Calculated properties

Within r2SCAN meta-GGA, TaMoZn4 (F-43m) is found to have an occupation n_5d per Ta atom of 4.5, an occupied Ta 5d band center relative to the Fermi level of -1.99 eV, an occupation n_4d per Mo atom of 5.8, an occupied Mo 4d band center relative to the Fermi level of -1.73 eV, an occupation n_3d per Zn atom of 9.9 and an occupied Zn 3d band center relative to the Fermi level of -7.62 eV. Within r2SCAN meta-GGA, CuNiBaSi (No. 186) is found to have an ε$_1$ at 633 nm of -3.6 and an imaginary part of the dielectric function at 633 nm of 10. Au$_2$Pd$_2$Ti (No. 12) was studied in r2SCAN meta-GGA, where its C46 equals -0.2 GPa. Zn$_3$Pt$_4$Sc (No. 139) was studied in r2SCAN meta-GGA, where its hyperbolic bandwidth equals 0.00 eV and its average interband ε₂ between 800 and 2500 nm equals 37. WTa$_5$ (No. 65) was studied in r2SCAN meta-GGA, where its ε$_1$ at 633 nm equals -1.2 and its imaginary part of the dielectric function at 633 nm equals 11. Within r2SCAN meta-GGA, MgNi2Al2 (P4/mbm) is found to have an atomic volume of 13.5 Å³ per atom. Within r2SCAN meta-GGA, Ru$_5$V$_3$ (No. 65) is found to have an average interband ε₂ between 800 and 2500 nm of 64. Ir$_2$BaF$_{12}$ (No. 2) was studied in r2SCAN+rVV10, where its maximum spin moment within an atomic sphere equals 0.84 Bohr magnetons. Within r2SCAN+U, o-MnHoO$_3$ is found to have a NN Mn–O separation of 1.91 Å and a NN Ho–O separation of 2.23 Å. MoW$_3$V$_2$ (No. 12) was studied in r2SCAN meta-GGA, where its reflectance at a wavelength of 450 nm equals 55 %, its reflectance at a wavelength of 550 nm equals 56 %, its reflectance at a wavelength of 633 nm equals 59 % and its reflectance at a wavelength of 650 nm equals 59 %. Within r2SCAN+U, AgCuO2 (P2/m) is found to have a NN Cu–O separation of 1.93 Å and a NN Ag–O separation of 2.15 Å. PdTeI$_6$ (No. 12) was studied in r2SCAN+rVV10, where its electric field gradient V$_{zz}$ at Te equals -13.2 ×10²¹ V/m² and its quadrupole asymmetry parameter for tellurium equals 0.47. Within r2SCAN meta-GGA, Zn$_2$SrAs$_2$ (No. 139) is found to have a r2SCAN band gap without spin-orbit coupling of 0.42 eV. Rh$_5$Sr$_8$ (No. 221) was studied in r2SCAN meta-GGA, where its optical absorption per unit volume of a small spherical particle in water between 400 and 700 nm equals 28 μm²/μm³ and its optical absorption per unit volume of a small spherical particle in water between 700 and 1350 nm equals 6.6 μm²/μm³. NiVB$_2$O$_6$ (No. 2) was studied in r2SCAN+U, where its ⟨V$_{Bader}$⟩(Ni) equals 8.7 Å³, its ⟨V$_{Bader}$⟩(V) equals 6.8 Å³, its ⟨V$_{Bader}$⟩(B) equals 1.4 Å³ and its ⟨V$_{Bader}$⟩(O) equals 11.5 Å³. Within r2SCAN meta-GGA, CoFe$_2$Si (No. 71) is found to have a magnetic polarization J of 1.64 T and a spin polarisation P(E$_F$) of -18 %. Measurements on CoFe2Si (inverse Heusler Xa (Hg2CuTi type), F-43m) find a saturation moment per atom of 1.248 μB.